magnesium telluride (F-43m, cubic), +2.4% uniaxial strain parallel to [001]
functional: hybrid DFT (HSE06)
calculated E_gap: 3.19 eV
observed: unstrained MgTe (F-43m): band gap = 3.6 eV

KCoSe2 (R3m)
functional: ωB97X
calculated E_gap: 5.61 eV

Cd4Mg2STe5 (P3m1, trigonal)
functional: PET-OMat-S+D3(BJ) (machine-learned potential)
elastic tensor component C44: 10.05 GPa
ν_VRH: 0.365
polycrystalline P-wave velocity: 3.341 km s⁻¹
polycrystalline transverse sound velocity: 1.539 km s⁻¹
Debye temperature derived from elastic moduli: 162.2 K

VTa4TiC6 (P-3m1, trigonal)
functional: DFT (r2SCAN)
volume: 10.6 Å3/atom

zinc blende gallium(III) nitride (F-43m, cubic)
functional: hybrid DFT (HSE06)
calculated E_gap: 3.00 eV
observed: band gap = 3.3 eV (zincblende, low temperature)

Al2Ga2TiO8 (C2/m, monoclinic)
functional: DFT (LDA)
remark: doubtful
CBM effective mass: 1.98 m₀

Co4Al3Sn (P4/mmm), on the lattice of Co4Al3Ge
functional: PBEsol+SOC
N(E) within ~0.2 eV of EF: 0.545 states/eV per atom
largest local magnetic moment (spin contribution): 0.466 μ_B
maximum absolute m_orb over all atomic sites: 0.021 μ_B

Li2InAlSeS3 (Cm)
functional: DFT (r2SCAN)
highest Γ-point phonon frequency of the simulation cell: 451.2 cm⁻¹
mixing enthalpy with respect to I-42m Li2InAlSe4 and I-42m Li2InAlS4: 3.085 meV per atom

CoPdCu2N (P4/mmm, tetragonal)
functional: PBEsol+DMFT
largest local d moment surviving at long times in the paramagnet: 1.316 μ_B
largest unscreened (instantaneous) d-shell local moment: 1.677 μ_B

Sc6Al2O (Fm-3m)
functional: WC
N(E) within ~0.2 eV of EF: 0.992 states/eV per atom

In2Al3P5 (I-4m2)
functional: DFT-PBEsol
remark: doubtful
CBM effective mass: 0.33 m₀

Hf2GaC (R-3m, rhombohedral), +1.5% uniaxial strain parallel to [11-20]
functional: DFT-PBEsol
N(E) within ~0.2 eV of EF: 0.284 states/eV per atom
average Fermi velocity: 6.262 10⁵ m/s
E(ε) − E(0): 2.745 meV per atom
axial stress under uniaxial loading (tensile positive): 3.731 GPa